Computed values

Te3MoO12 in P4/mmm was studied in PBE (remark: doubtful: it includes the strain energy of another functional's geometry), where its E_form equals -0.66 eV atom⁻¹.
CaCd2P2 (calcium cadmium phosphide) in P-3m1, no. 164 was studied in LAK (remark: doubtful: it includes the strain energy of another functional's geometry), where its E_form equals -0.69 eV atom⁻¹.
CrSeTe in P3m1 was studied in r2SCAN (remark: doubtful: it includes the strain energy of another functional's geometry), where its E_form equals -0.51 eV atom⁻¹.
Within rev-vdW-DF2, MoSeTe in Cm, no. 8 is found to have an E_form of -0.43 eV atom⁻¹.
Within LDA, gallium(III) chloride in C2/m, no. 12 is found to have an E_form of -1.41 eV atom⁻¹. In the lab, GaCl3 (phase not stated) shows a formation enthalpy of -125.4 kcal/mol, or -1.359 eV/atom (298 K).
Within MACE-MPA-0 (machine-learned potential), Ba3GeO5 in I4/mcm, no. 140 is found to have an E_form of -2.61 eV atom⁻¹.
Within rev-vdW-DF2, TiTaSi2 (titanium tantalum silicide) in R-3m, no. 166 (remark: doubtful: it includes the strain energy of another functional's geometry) is found to have an E_form of -0.27 eV atom⁻¹.
Within LAK, TiC2O6 in C222, no. 21 (remark: doubtful: it includes the strain energy of another functional's geometry) is found to have an E_form of -1.65 eV atom⁻¹.
Al3In2As4P in Imm2, no. 44 was studied in MACE-MPA-0 (machine-learned potential), where its E_form equals -0.39 eV atom⁻¹.
Within PBEsol, the Th-Rh-Al compound ThRhAl in P-62m, no. 189 is found to have an E_form of -0.88 eV atom⁻¹.
the Ti-Rh-Co-Al compound TiRhCoAl in P4mm, no. 99 was studied in PBEsol, where its E_form equals -0.75 eV atom⁻¹.
In2Cu2STeSe2 in C2, no. 5 was studied in r2SCAN (remark: doubtful: it includes the strain energy of another functional's geometry), where its E_form equals -0.52 eV atom⁻¹.
M'-type lutetium tantalate was studied in LAK (remark: doubtful: it includes the strain energy of another functional's geometry), where its E_form equals -3.62 eV atom⁻¹.
the Pt-Cu-Al compound PtCu2Al2 in C2/m, no. 12 was studied in PBE, where its E_form equals -0.50 eV atom⁻¹.
Within PET-OMAD-S (machine-learned potential), Sc2GaN3 (scandium gallium nitride) in P-3m1, no. 164 is found to have an E_form of -1.44 eV atom⁻¹.
Nb2VC3 (niobium vanadium carbide) in Immm, no. 71 was studied in r2SCAN (remark: doubtful: it includes the strain energy of another functional's geometry), where its E_form equals -0.60 eV atom⁻¹.
CuYOS in R3m was studied in SevenNet-0 (machine-learned potential), where its E_form equals -1.85 eV atom⁻¹.
Within PBE+D3(BJ), a free-standing 2D crystal of ordered NiSe0.5Te0.5 in R3m, no. 160 (layer count 1) is found to have an E_form of -0.07 eV atom⁻¹.
ordered ZrSe1.25S0.75 in P1, no. 1 was studied in rev-vdW-DF2 (remark: doubtful: it includes the strain energy of another functional's geometry), where its E_form equals -1.42 eV atom⁻¹.
SrPbO3 in Imma was studied in SevenNet-0 (machine-learned potential), where its E_form equals -1.76 eV atom⁻¹. Experiment gives SrPbO3 (Pnma) a formation enthalpy of -949.4 kJ/mol, or -1.968 eV/atom (powder, 298.15 K, isoperibol solution calorimetry in 6M HCl).
A free-standing 2D crystal of BiSbTe3 in R3m, no. 160 (layer count 1) was studied in r2SCAN+rVV10 (remark: doubtful: it includes the strain energy of another functional's geometry), where its E_form equals -0.14 eV atom⁻¹.
Within MACE-MPA-0+D3(BJ) (machine-learned potential), YScTa2O8 (yttrium scandium tantalum oxide) in P2, no. 3 is found to have an E_form of -3.43 eV atom⁻¹.
Within SevenNet-l3i5 (machine-learned potential), Ni3W2Si Laves phase is found to have an E_form of -0.32 eV atom⁻¹.
A free-standing 2D crystal of Hf3S4Se2 in Cm, no. 8 (layer count 1) was studied in LDA (remark: doubtful: it includes the strain energy of another functional's geometry), where its E_form equals -1.52 eV atom⁻¹.